Simulation summary

YTeH (space group C2/m); DFT-HSE06; theoretical smallest direct gap: 1.156 eV
AlInP<sub>2</sub> (space group P-4m2), +1% (110) biaxial strain; SevenNet-l3i5 (machine-learned potential); volume: 23.8 Å³/atom
fergusonite lutetium niobate (space group C2/c); DFT-r2SCAN; lattice constant a: 7.012 Å; lattice constant b: 10.83 Å; lattice constant c: 5.053 Å; density: 7.746 g/cm³; mean distance to the nearest neighbour: 1.945 Å; β of the conventional cell: 132.2 °; vs measured: a = 6.981, b = 10.827, c = 5.041 Å (single crystal, single-crystal X-ray diffraction, on the paper's own axes)
LiCsGeF<sub>6</sub> (space group P312), +3% equibiaxial strain in (0001), other strain components zero; r2SCAN+rVV10; energy relative to the unstrained cell: 5.851 meV/atom; mean in-plane stress, positive in tension: 1.778 GPa
B<sub>3</sub>PAsSb (space group P3m1); r2SCAN+SOC; formation energy: 0.03 eV/atom
MnPd2Pb (space group Fm-3m); PET-OMat-S (machine-learned potential); lowest optical phonon at the zone centre (negative if imaginary): 88.07 cm⁻¹
GaIn<sub>2</sub>Y<sub>6</sub>P<sub>3</sub> (space group C2/m), +1% equibiaxial strain in (010), other strain components zero; DFT-r2SCAN; mean distance to the nearest neighbour: 2.889 Å; shortest distance from Y to its first shell of neighbours: 2.778 Å; longest distance from Y to its first shell of neighbours: 3.225 Å
ZnCo<sub>2</sub>Nb (space group Fm-3m), +2.4% (001) biaxial strain; PBEsol+DMFT; theoretical band gap: 0.00 eV
Ag<sub>3</sub>AsSe<sub>4</sub> (space group P-43m), -2.4% (111) biaxial strain; BLYP; volume: 29.1 Å³/atom
InAgSSe (space group Cc); DFT-r2SCAN; volume: 26.2 Å³/atom
SiO2 (space group C2), +1.5% uniaxial strain along [100], other dimensions held; Tersoff (force field); energy relative to the unstrained cell: 1.600 meV/atom; uniaxial stress, positive in tension: 1.848 GPa
PdSrO<sub>3</sub> (space group P6<sub>3</sub>22); SevenNet-l3i5 (machine-learned potential); formation energy: -1.39 eV/atom
NbLaSe<sub>4</sub> (space group I4<sub>1</sub>/a); MACE-MPA-0 (machine-learned potential); volume: 28.9 Å³/atom
In5PAs4 (space group I-4); DFT-PBEsol; bulk modulus: 58 GPa
Co<sub>4</sub>WMoAl<sub>6</sub> (space group I4/mmm); AM05; net magnetic moment: 0.00 μB/atom
BiInS3 (space group P21/m); DFT-r2SCAN; lattice constant a: 6.606 Å; lattice constant b: 3.899 Å; lattice constant c: 10.01 Å; density: 5.410 g/cm³; mean distance to the nearest neighbour: 2.646 Å; β of the conventional cell: 90.33 °
Cd3Zn2Se2S2Te (space group Imm2); DFT-PBEsol; shear modulus (Hill average): 19.99 GPa; Young's modulus (Hill average): 53.65 GPa; highest zone-centre vibration of the computed cell: 310.2 cm⁻¹; energy of mixing from Cd3Zn2Se4Te and Cd3Zn2S4Te in the Imm2 structure: -1.015 meV/atom; Poisson's ratio (Hill average): 0.342; longitudinal speed of sound in a polycrystal: 3.931 km/s
AlZrSr<sub>2</sub>O<sub>6</sub> (space group Fm-3m); SCAN; formation energy: -3.30 eV/atom
YNa<sub>2</sub>AgCl<sub>6</sub> (space group R3); TASK (remark: doubtful); hole mass (harmonic mean over directions): 3.672 m_e
AlIn<sub>3</sub>P<sub>2</sub>Sb<sub>2</sub> (space group Pmm2); HISS+SOC; volume: 28.1 Å³/atom
In<sub>4</sub>NiCoCa<sub>2</sub> (space group Amm2), at the lattice parameters of Ca<sub>2</sub>NiAuIn<sub>4</sub>; DFT (LDA); theoretical band gap: 0.00 eV
Pb3Zn2STe4 (space group Cm); DFT-r2SCAN (remark: doubtful); mean electron effective mass: 0.87 m_e
Sc2HfInC (space group P4/mmm); LDA+SOC; density of states within about 0.2 eV of the Fermi level: 0.425 states/eV per atom
ScSbFe<sub>2</sub>O<sub>6</sub> (space group R3); PET-OMat-S (machine-learned potential) (remark: not the ground state); elastic constant C44: 70.28 GPa; Poisson's ratio (Hill average): 0.311; longitudinal speed of sound in a polycrystal: 6.913 km/s; transverse speed of sound in a polycrystal: 3.623 km/s; elastic Debye temperature: 530.9 K
GeSi<sub>3</sub> (space group Fmm2); DFT-HSE06; theoretical smallest direct gap: 0.928 eV
AlGaInP<sub>3</sub> (space group P3m1), +1.5% (0001) biaxial strain; MS2; theoretical smallest direct gap: 1.464 eV
GaAl<sub>2</sub>Ag<sub>3</sub>S<sub>6</sub> (space group P31m); rev-vdW-DF2; theoretical band gap: 1.34 eV
1T-SnSe2 (space group P-3m1); HSE06+D3(BJ); theoretical band gap: 1.32 eV; vs measured: band gap = 0.97 eV (CdI2 type, single crystal, 300 K, indirect, forbidden transitions, optical absorption edge)
Sn<sub>6</sub>Si<sub>3</sub>Ge (space group R3m); HISS; volume: 28.4 Å³/atom
CoNiS<sub>2</sub> (space group R-3m); DFT-PBEsol; net magnetic moment: 0.16 μB/atom
VRbTe<sub>3</sub> (space group C222<sub>1</sub>); DFT-r2SCAN; lowest optical phonon at the zone centre (negative if imaginary): 27.42 cm⁻¹
SnPbNa<sub>2</sub>Cl<sub>6</sub> (space group R3), -1% uniaxial deformation along [0001]; DFT (LDA); theoretical band gap: 3.26 eV